| Compound | Space group | Case | Theory | Remark | Result | experiment |
|---|---|---|---|---|---|---|
| orthorhombic VNb₂CN₂ | #38 | same cell size and shape as TaNb₂CN₂ | HSE12s+SOC | - | N(E) within ~0.2 eV of EF 0.370 states/eV per atom | - |
| rhombohedral Pb₃SnSe₃Te | #160 | -3% biaxial (0001) strain at constant perpendicular cell length | GFN1-xTB (tight binding) | - | lowest ω_opt(Γ) (< 0 if imaginary) 53.34 cm⁻¹ | - |
| ScZrAl | I4mm | - | PET-OMat-S (machine-learned potential) | - | lowest ω_opt(Γ) (< 0 if imaginary) 154.9 cm⁻¹ | - |
| tetragonal Ti₂InSb₃ | #115 | - | PET-OMAD-S (machine-learned potential) | - | atomic volume 21.3 Å^3/atom | - |
| rhombohedral Ca₂Pd₃Al | #166 | - | AM05 | - | N(E) within ~0.2 eV of EF 0.399 states/eV per atom | - |
| ScSi2 | Cmcm | - | LDA | - | atomic volume 15.8 Å^3/atom | ScSi2 (P6/mmm): volume 15.02 Å³/atom (diffraction) |
| monoclinic Cu₂SbAsS₈ | #5 | - | DD-r²SCANH | - | theoretical energy band gap 1.74 eV | - |
| tetragonal Cu₃Zn | #123 | - | PET-OMAD-S (machine-learned potential) | - | E_f -0.05 eV atom⁻¹ | Cu3Zn (phase not stated): formation enthalpy -30.1 kJ/mol (298 K) |
| rhombohedral K₂TaNbO₆ | #146 | - | LDA | - | theoretical energy band gap 4.12 eV | KTa0.5Nb0.5O3 (alloy): band gap 3.6 eV |
| hexagonal SnFe₃Ge₂ | #191 | -1.5% [112̄0] uniaxial strain, lateral dimensions fixed | SevenNet-l3i5 (machine-learned potential) | without LO-TO splitting | ω_max(Γ) 284 cm⁻¹ | - |
| tetragonal Ni₂CuGa | #123 | - | PET-OMat-S (machine-learned potential) | - | E_f -0.27 eV atom⁻¹ | - |
| ZrAuAl | P63/mmc | -1.5% uniaxial strain along [11-20] | r2SCAN | - | N(E) within ~0.2 eV of EF 0.576 states/eV per atom; total energy per atom referenced to zero strain 2.045 meV atom⁻¹; stress along the uniaxial loading direction (positive for tension) -2.772 GPa | - |
| cubic HfTiTa₄ | #216 | same cell size and shape as HfZrTa₄ | r²SCAN+rVV10+SOC | - | N(E) within ~0.2 eV of EF 2.251 states/eV per atom | - |
| hexagonal NaCaAt₃ | #194 | P = 3 GPa | PBEsol | - | atomic volume 38.6 Å^3/atom | - |
| Sn3Ge2Si3 | P3m1 | at 1.5 GPa | r2SCAN | - | volumetric strain -2.353 % | - |
| cubic strontium yttrium oxide (SrY₂O₄) | #227 | - | GAM | - | atomic volume 17.2 Å^3/atom | SrY2O4 (Pnma): volume 14.58 Å³/atom (diffraction) |
| CuSeO3 | P-1 | at 2 GPa | HSE06+D3(BJ) | not the ground state | atomic volume 12.7 Å^3/atom | CuSeO3 (P21/c) at ambient pressure: volume 13.36 Å³/atom (diffraction) |
| delta1-molybdenum mononitride | - | - | MS-B86bl | - | N(E) within ~0.2 eV of EF 0.533 states/eV per atom; average vF 6.509 10⁵ m/s | - |
| Ta5Si | R-3m | - | r2SCAN | - | atomic volume 17.7 Å^3/atom | - |
| PdTe2 | P-3m1 | - | PBEsol | - | theoretical energy band gap 0.00 eV | band gap 0 eV (C6, a metal, no gap) |
| tetragonal ZrCu₂Ge₂ | #139 | - | r2SCAN | without LO-TO splitting | ω_max(Γ) 302 cm⁻¹ | - |
| cubic Ba₂RhTaO₆ | #225 | - | PET-MAD-S 1.6 (machine-learned potential) | - | G_VRH 101.8 GPa; Young's modulus E in the Hill approximation 253.8 GPa; C11 343.7 GPa; C12 78.57 GPa; C44 85.20 GPa; Poisson's ratio (Voigt–Reuss–Hill average) 0.247 | - |
| trigonal Zr₆CN₅ | #162 | - | vdW-DF-cx | - | theoretical energy band gap 0.00 eV | - |
| tetragonal TaNb₂Mo₂Rh | #107 | P = 16 GPa | PET-OMAD-S (machine-learned potential) | - | atomic volume 15.1 Å^3/atom | - |